DFT results

Compound	Symmetry	Case	Theory	Result	measured
RhCoCu2Al6	P3m1	neutral rhodium on the aluminum site (next to 6 Al, 3 Co, 1 Cu and 1 Rh), 30-atom supercell	PBEsol	density of electronic states g(E) within roughly 0.4 eV on either side of the Fermi level 0.452 states/eV per atom	-
RuIrNi2Al4	R-3m	neutral aluminum on the iridium site, 32-site supercell, all Δμ = 0 relative to the elemental phases	r2SCAN+SOC	ΔEf 2.35 eV	-
Ba3MnN3	P63/m	-	HSE06	magnetic moment 0.12 Bohr magnetons per atom	-
Cu2CdGeSe4	Fmm2	-	HSE06	calculated E_gap 0.90 eV	Cu2CdGeSe4 (I-42m): band gap 1.29 eV (300 K)
C15 HfFe2	Fd-3m	-	r2SCAN+SOC	density of electronic states g(E) within roughly 0.4 eV on either side of the Fermi level 0.476 states/eV per atom; maximum local spin moment 2.393 μB; largest magnitude of the atomic orbital moment μL 0.048 μB	-
RhNiZn2	P4/mmm	-	HSE06	density of electronic states g(E) within roughly 0.4 eV on either side of the Fermi level 0.252 states/eV per atom	-
CuAsSe	Pnma	(100) surface, 5.8 Å film	PET-OMAD-S (machine-learned potential)	surface formation energy 0.36 J/m^2	-
GaAlP2	P21/m	(001) surface, 6.4 Å film	GAM	EA 3.12 eV	-
VWTaC3	P3m1	tin atom occupying a vanadium lattice site, 1 in every 4 substituted	LDA	density of electronic states g(E) within roughly 0.4 eV on either side of the Fermi level 0.461 states/eV per atom	-
Rh4CuAl3	Pmmm	neutral copper on the rhodium site (next to 4 Al and 4 Cu), 32-site supercell, all Δμ = 0 relative to the elemental phases	r²SCAN	ΔEf 0.79 eV	-
K2MnI5	I4mm	neutral manganese vacancy, 32-atom supercell	PBEsol+DMFT	largest long-lived d-shell local moment in the paramagnetic state 4.683 μB; largest instantaneous d-shell moment m_inst 4.720 μB	-
Y8PSe4S3	R-3m	neutral yttrium vacancy (next to 3 S and 3 Se), 32-atom supercell	r²SCAN	mean radial displacement of the defect's first coordination shell (positive outward) 0.027 Å; maximum host-atom displacement Δr_max 0.132 Å	-
BaSiTe3(100) surface	P-1	5.6 Å thick film	r²SCAN	calculated Eg (direct) 1.640 eV	-
Ca2MnN3(001) surface	P-1	11.5 Å thick film	PBEsol	surface formation energy 1.06 J/m^2	-
MgVPd14	P4/mmm	-	MS0	density of electronic states g(E) within roughly 0.4 eV on either side of the Fermi level 1.075 states/eV per atom; maximum local spin moment 1.476 μB	-
CaZn2Al2	Cmme	germanium atom occupying an aluminum lattice site (5-fold site), 1 in every 12 substituted	PET-MAD-S 1.6 (machine-learned potential)	substitution energy E_sub -0.45 eV	-